We ran r2SCAN on Ni3Sn-type LaAl3 [P63/mmc] and found that its volume is 22.4 Å³ per atom.

When triclinic LiOH [P1] is calculated with r²SCAN+rVV10, the volume is 7.6 Å³ per atom. As measured, LiOH (P4/nmm) has a volume of 9.08 Å³/atom (diffraction).

We ran rev-vdW-DF2 on AlSbO3 [R-3] and found that its volume is 14.3 Å³ per atom.

When tetragonal Pb$_2$Th$_5$O$_{12}$ [I4/mmm] is calculated with PBEsol, the volume is 15.5 Å³ per atom.